Computed values

At the SevenNet-l3i5 (machine-learned potential) level, Na1 Nb1 O6 Sc2 (P4mm) shows a volume per atom of 13.7 Å³ per atom.
At the r²SCAN level, Cd3 S1 Te2 (I-4m2) (+2% biaxial strain in the (100) plane) shows a strain-induced change in total energy of 5.228 meV per atom and an average of the two in-plane principal stresses (tension taken as positive) of 1.433 GPa.
At the PBE+D3(BJ) level, Al2 B1 Ga1 N4 (P-6m2) shows a calculated smallest valence-to-conduction band gap at the same k-point of 1.869 eV.
According to PBEsol, Al2 Ga1 O6 Sc1 (Pmma) (Pmma order with 33% unlike pairs) has an energy relative to the ordered Imm2 structure of -3.952 meV per atom.
According to PBE, As2 Bi1 Mg6 Sb1 (Aem2) has an average DOS within approximately ±0.4 eV of the Fermi level of 0.041 states/eV per atom and an energy relative to the ordered Fmm2 structure of -13.86 meV per atom.
According to PBEsol, tetragonal barium metatitanate (remark: without LO-TO splitting) has a highest-frequency Γ mode without LO–TO splitting of 524 cm^-1. Measurements on it find a highest zone-centre phonon of 515 cm⁻¹ (single crystal, Raman).
According to EAM (force field), Ag1 Al1 Co1 (P3m1) has a min. optical phonon freq. at Γ (imag. as negative) of 89.33 cm^-1.
At the r²SCAN+D3(BJ) level, Mo1 S2 Ta1 Te2 (P3m1) shows a volume per atom of 22.2 Å³ per atom.
At the PBEsol level, CdZn3S3Se (R3m) (-1.5% uniaxial strain along [0001], other dimensions held) (remark: without LO-TO splitting) shows a highest-frequency Γ mode without LO–TO splitting of 312 cm^-1.
According to PBEsol, Cu1 Ni1 Pt1 (P3m1) has a magnetization M of 0.20 Bohr magnetons per atom.
At the PBEsol level, B1 Ga2 P3 (Imm2) (+1.5% biaxial strain in the (001) plane) shows a longest Ga–neighbour distance in the first coordination sphere of 2.363 Å and a lattice strain perpendicular to the (001) planes of -1.116 %.
At the r²SCAN level, Mo1 Te8 W3 (Pm) (remark: doubtful: it includes the strain energy of another functional's geometry) shows an E_form of -0.15 eV atom⁻¹.
At the TPSS level, Hf1 O6 Pb2 Ti1 (P4mm) (remark: doubtful) shows an electron band mass of 1.00 m_0.
According to PBEsol, Cs3NbAl2Ge3 (P-62m) has an average DOS within approximately ±0.2 eV of the Fermi level of 0.840 states/eV per atom.
According to PBEsol, Al2 Nb1 O8 Ta1 (Cm) has a unit-cell edge length a of 15.97 Å, a b-axis length of 3.612 Å, a c of 4.945 Å, a crystal density of 5.306 g/cm3, a nearest-neighbor distance averaged over all atoms of 1.837 Å and a conventional unit cell angle β of 90.03 degrees.
At the GW (G0W0@PBE) level, cubic perovskite rubidium trifluorozincate (Pm-3m) (+1.5% shear strain between [110] and [001]) shows a calculated smallest valence-to-conduction band gap at the same k-point of 8.334 eV.
According to SevenNet-0+D3(BJ) (machine-learned potential), Ga4 Se3 Te1 (P3m1) (+1% uniaxial strain along [0001], other dimensions held) has a strain-induced change in total energy of 0.308 meV per atom and a uniaxial tensile stress (negative in compression) of 0.368 GPa.
According to PBEsol, NbP (P63/mmc) has an E_form of -1.05 eV atom⁻¹.
According to PBEsol, monoclinic caustic soda has a unit-cell edge length a of 3.416 Å, a b-axis length of 3.380 Å, a c of 5.688 Å, a crystal density of 2.114 g/cm3, a nearest-neighbor distance averaged over all atoms of 1.427 Å and a conventional unit cell angle β of 106.9 degrees. In experiments on NaOH (Cmcm), the density is 2.03 g/cm³.
At the PBEsol level, AgAlSeS (I212121) (remark: without LO-TO splitting) shows a highest-frequency Γ mode without LO–TO splitting of 421 cm^-1.
At the PBEsol level, Sr3Nb2S7 (C2/m) shows a crystal density of 4.058 g/cm3, a nearest-neighbor distance averaged over all atoms of 2.558 Å, a unit-cell edge length a of 6.721 Å, a b-axis length of 6.719 Å, a c of 12.65 Å and a conventional unit cell angle β of 105.4 degrees.
According to LDA, Al1 Bi1 O6 Sc1 Ti1 (R3) (+1.6% biaxial strain in the (0001) plane) has an average DOS within approximately ±0.2 eV of the Fermi level of 0.361 states/eV per atom and a highest spin moment of any atom of 0.000 Bohr magnetons.
According to PBEsol, Fe2 O1 Se1 (R-3m) (remark: not the ground state) has a volume per atom of 12.3 Å³ per atom.
According to PBE, Fe1 H6 Sn2 (Fm-3m) has an E_form of 0.27 eV atom⁻¹.
According to PBEsol, rutile-type zirconium(IV) oxide (P4₂/mnm) has a calculated smallest valence-to-conduction band gap at the same k-point of 3.587 eV. Measurements on ZrO2 (monoclinic, P21/c) find a smallest direct gap of 5.3 eV (electron energy loss spectroscopy).
According to PBE, N1 Nb1 Ta1 (P3m1) (+1% uniaxial strain along [0001], other dimensions held) has a calculated band gap of 0.00 eV.
At the PBEsol level, Pb4Zn4S3Te5 (P3m1) shows a volume per atom of 31.0 Å³ per atom.
According to PBE, Ba4Hf2ZrTiO12 (I4mm) (-1.5% uniaxial strain along [100], other dimensions held) has an electron band mass of 0.71 m_0.
According to r²SCAN, WZ gallium monoarsenide has a Hill shear modulus of 46.57 GPa, an isotropic Young's modulus in the Voigt–Reuss–Hill (VRH) scheme of 115.2 GPa, an elastic stiffness constant C11 of 140.2 GPa, an elastic stiffness constant C12 of 46.06 GPa and an elastic stiffness constant C13 of 27.09 GPa. Measurements on GaAs (F-43m) find a shear modulus of 46.6 GPa and a Young's modulus of 119 GPa (single crystal).
According to HSE06, Br2 F2 Sn1 (Cmmm) has a calculated band gap of 2.61 eV.
At the PBEsol level, bcc elemental iron (Im-3m) shows a bulk elastic modulus of 216 GPa. Experiment gives it a bulk modulus of 162 GPa (high-pressure X-ray diffraction).
At the LDA level, As6 B3 Ga2 In1 (P3m1) shows a calculated band gap of 0.00 eV.